First-principles data

Na2H (P-3m1), neutral Na-site vacancy, 27-atom simulation cell; optB88-vdW; density of states within about 0.4 eV of the Fermi energy: 0.168 states/eV per atom
In5AlN6 (R3); HSE; computed largest energy gap near the Fermi level: 1.337 eV; computed energy gap between occupied and unoccupied states: 1.337 eV
ScIn3O6 (Pc); SCAN (remark: doubtful); harmonic average of the effective mass of holes over crystal directions: 1.678 m_e
W2SSe3 (P-6m2), neutral Se antisite on the S site, 36-atom supercell, referenced to the pure elements; PET-MAD-S 1.6+D3(BJ) (machine-learned potential); formation energy: 0.5 eV
silica (P6322), Sn on the Si site, 1 out of 12; GGA-PBEsol; cell length a: 5.120 Å; length of lattice vector c: 8.717 Å; mean distance between the dopant and its 4 nearest neighbours: 1.921 Å; ΔV_atom/V_atom: 3.032 %
m-hafnia; GGA-PBEsol; cell length a: 5.075 Å; b: 5.154 Å; length of lattice vector c: 5.249 Å; density: 10.33 g/cm^3; mean nearest-neighbour (NN) spacing: 2.062 Å; angle β between the conventional lattice vectors a and c: 99.57 degrees [expt.: a = 5.116, b = 5.172, c = 5.295 Å (on the paper's own axes), density = 10.108 g/cm³ (monoclinic, baddeleyite type, 298 K, X-ray density)]
CsCl-type cesium hydride (Pm-3m), (1 1 0) surface, 8.2 Å thick film; HSEsol; electron affinity (EA): 0.8 eV
TiTaGeSi3 (C2); PET-OMAD-S (machine-learned potential); formation energy per atom: -0.6 eV atom⁻¹